DFT results

BaB2S4 [No. 167] | r²SCAN+rVV10 | hydrostatic pressure coefficient of the energy gap: -26.9 meV/GPa | computed volumetric deformation potential of the energy gap: 0.54 eV | bulk modulus −V(∂P/∂V): 19.9 GPa
SrLa2Te3 [No. 71] | r²SCAN+rVV10 | average QTAIM charge of Sr: 1.41 e | average QTAIM charge of La: 1.53 e | average QTAIM charge of Te: -1.49 e
CuMgFeF6 [No. 102] | r²SCAN+U | separation of the two highest valence bands in the VBM spin channel: 0.00 eV
BiF3 [Pnma] | r²SCAN | heat of formation: -2.59 eV atom⁻¹; vs experiment: formation enthalpy -899.6 kJ/mol (solution calorimetry)
Rb2Hg3I8 [No. 8] | r²SCAN+rVV10 | average QTAIM charge of Rb: 0.84 e | average QTAIM charge of Hg: 0.42 e | average QTAIM charge of I: -0.37 e
MnPd9Al2 [No. 123] | r²SCAN (remark: metallic, and in good metals electrons carry most of the heat) | Pugh's ductility index (B/G): 3.42 | longitudinal speed of sound: 4.90 km/s | transverse sound velocity: 2.25 km/s | average elastic wave velocity vm: 2.53 km/s | ΘD: 308 K | minimum lattice thermal conductivity κ_min: 0.87 W/mK
Sr2AcAlO5 [No. 140] | r²SCAN | atomic volume: 14.4 Å^3/atom
CaYNi2Al4 [Amm2] | r²SCAN | real part of the dielectric constant at a wavelength of 633 nm: 0.43 | imaginary part of the dielectric function at 633 nm: 16